First-principles data

Formula, Symmetry, Case, Functional, Remark, Result, measured
monoclinic SnTi2ZrS8, C2/m, strained +1.5% in shear between [010] and [001], GFN1-xTB (tight binding), -, density of states within about 0.4 eV of the Fermi level 0.497 states/eV per atom; energy relative to the unstrained cell 0.210 meV/atom; shear stress 0.205 GPa, -
cubic SnPtCa, P213, -, r2SCAN, -, density of states within about 0.4 eV of the Fermi level 0.487 states/eV per atom, -
Ir2CoNiSi2, P3m1, -, r2SCAN-L, -, density of states within about 0.4 eV of the Fermi level 0.565 states/eV per atom, -
SrCu2O3, Pmmn, -2% uniaxial strain along [001], PBEsol, -, "density of states within about 0.4 eV of the Fermi level 0.305 states/eV per atom; energy relative to the unstrained cell 1.889 meV/atom; uniaxial stress, positive in tension -2.031 GPa", -
monoclinic Cu11Ir, C2/m, -, r2SCAN, -, density of states within about 0.4 eV of the Fermi level 0.369 states/eV per atom; shear modulus (Hill average) 58.10 GPa; Young's modulus (Hill average) 157.1 GPa; Poisson's ratio (Hill average) 0.352; longitudinal speed of sound in a polycrystal 4.916 km/s; transverse speed of sound in a polycrystal 2.352 km/s, -
NbWSe5, P21/m, +0.8% biaxial strain in the (100) plane, LDA, -, density of states within about 0.4 eV of the Fermi level 0.215 states/eV per atom, -
monoclinic Ni8Pt2Mn, C2/m, -, r2SCAN, -, density of states within about 0.4 eV of the Fermi level 0.910 states/eV per atom; spin polarisation near the Fermi level -62.70 %; largest spin moment on one atom 3.683 μB, -
orthorhombic SiNiGe, Pnma, -, r2SCAN, -, density of states within about 0.4 eV of the Fermi level 0.315 states/eV per atom, -
orthorhombic Ni6CoFe5, Cmmm, -, PBEsol, -, density of states within about 0.4 eV of the Fermi level 0.816 states/eV per atom; spin polarisation near the Fermi level -40.34 %; largest spin moment on one atom 2.650 μB, -
tetragonal MoErO4, I41/amd, -, r2SCAN, doubtful, density of states within about 0.4 eV of the Fermi level 0.714 states/eV per atom; spin polarisation near the Fermi level -88.03 %; largest spin moment on one atom 2.661 μB, -
orthorhombic Ni3CuPt6Ru6, Fmm2, in the unit cell of Ru6Co6CuNi3, BEEF-vdW, -, density of states within about 0.4 eV of the Fermi level 1.138 states/eV per atom, -
hexagonal MnB2, P6/mmm, uniaxial strain ε = -1.2% along [0001], PBEsol, -, density of states within about 0.4 eV of the Fermi level 0.272 states/eV per atom; largest spin moment on one atom 2.138 μB; magnetocrystalline anisotropy (positive for an easy axis) -0.025 meV/atom; magnetocrystalline anisotropy per volume (positive for an easy axis) -0.540 MJ/m³; orbital moment of the most magnetic element 0.008 μB; energy relative to the unstrained cell 1.022 meV/atom, "unstrained MnB2 (P6/mmm): ordered moment 2.6 μB (powder, for Mn, neutron diffraction)"
monoclinic GaAl2Cr6B6, C2/m, +3% equibiaxial strain in (100), LDA, -, density of states within about 0.4 eV of the Fermi level 0.624 states/eV per atom, -
monoclinic Al7Cu6Pd, P2/m, -, LDA, -, density of states within about 0.4 eV of the Fermi level 0.241 states/eV per atom, -
Ag4Cu5Al3, P3m1, -, HISS+SOC, -, density of states within about 0.4 eV of the Fermi level 0.208 states/eV per atom, -
trigonal Zr2WNbS8, P3m1, under an applied pressure of 1 GPa, r2SCAN+D3(BJ), -, density of states within about 0.4 eV of the Fermi level 0.318 states/eV per atom, -
tetragonal Al3Cu8CoTi4, P4/mmm, under an applied pressure of 16 GPa, MS-B86bl, -, density of states within about 0.4 eV of the Fermi level 0.540 states/eV per atom; spin polarisation near the Fermi level 3.34 %; largest spin moment on one atom 1.568 μB, -
monoclinic Cu11Co, C2/m, -, PBEsol, -, density of states within about 0.4 eV of the Fermi level 0.519 states/eV per atom; spin polarisation near the Fermi level -35.98 %; largest spin moment on one atom 1.249 μB, -
orthorhombic Ru6Ti5, Immm, "under biaxial strain of +2% in the (100) plane, other dimensions fixed", PBEsol, -, "density of states within about 0.4 eV of the Fermi level 0.733 states/eV per atom; energy relative to the unstrained cell 15.22 meV/atom; mean in-plane stress, positive in tension 8.547 GPa", -
trigonal CuMnLi14O9, P3, "under biaxial strain of +3% in the (0001) plane, other dimensions fixed", PBEsol, -, "density of states within about 0.4 eV of the Fermi level 0.402 states/eV per atom; spin polarisation near the Fermi level 52.34 %; largest spin moment on one atom 3.268 μB; energy relative to the unstrained cell 8.857 meV/atom; mean in-plane stress, positive in tension 4.963 GPa", -
rhombohedral Co12LaB6, R-3m, -, SCAN+rVV10, -, density of states within about 0.4 eV of the Fermi level 0.649 states/eV per atom; spin polarisation near the Fermi level -30.86 %; largest spin moment on one atom 1.257 μB, "ordered moment 0.84 μB (for Co, 2 K, 18h site, conical structure, neutron diffraction)"
rhombohedral Au2AgCo3Sb6, R-3, -, HSE06, -, density of states within about 0.4 eV of the Fermi level 0.433 states/eV per atom, -
monoclinic Ga2AlSn6N3, C2/m, -, r2SCAN+SOC, -, density of states within about 0.4 eV of the Fermi level 0.311 states/eV per atom, -
orthorhombic Al6Zn6LuY2, Fmmm, -, PBEsol, -, density of states within about 0.4 eV of the Fermi level 0.271 states/eV per atom; shear modulus (Hill average) 56.17 GPa; Young's modulus (Hill average) 139.5 GPa; Poisson's ratio (Hill average) 0.242; longitudinal speed of sound in a polycrystal 5.389 km/s; transverse speed of sound in a polycrystal 3.144 km/s, -
triclinic Pt3Co3ReMn2V3, P-1, -, optPBE-vdW, doubtful, density of states within about 0.4 eV of the Fermi level 0.837 states/eV per atom; spin polarisation near the Fermi level -2.14 %; largest spin moment on one atom 2.134 μB, -
Ta2TiMo9, Immm, -, HSEsol, -, density of states within about 0.4 eV of the Fermi level 0.427 states/eV per atom, -
monoclinic Al7NiRh2Ru4, C2/m, under an applied pressure of 9 GPa, HSE06, -, density of states within about 0.4 eV of the Fermi level 0.190 states/eV per atom, -
cubic Al3Pu, Pm-3m, +1.5% equibiaxial strain in (001), rVV10, -, "density of states within about 0.4 eV of the Fermi level 1.131 states/eV per atom; energy relative to the unstrained cell 4.525 meV/atom; mean in-plane stress, positive in tension 2.333 GPa", -
Sr4Ni5Pd3Sn2Ge6, Fmm2, -, PBEsol, -, density of states within about 0.4 eV of the Fermi level 0.590 states/eV per atom, -
orthorhombic ordered Ta0.5Nb0.5, Pmm2, -, r2SCAN, -, density of states within about 0.4 eV of the Fermi level 1.341 states/eV per atom; energy relative to the Fd-3m order -2.552 meV/atom, -
orthorhombic PbSnFe, Ima2, opposite spins on successive (100) layers, rMS-RPBEl, -, density of states within about 0.4 eV of the Fermi level 0.771 states/eV per atom; largest spin moment on one atom 2.303 μB, -
monoclinic Ni8Co4Fe, C2/m, under an applied pressure of 8 GPa, r2SCAN, "doubtful: the average over energy may be far from the value at the Fermi level itself, and can even change the other way", density of states within about 0.4 eV of the Fermi level 0.861 states/eV per atom, -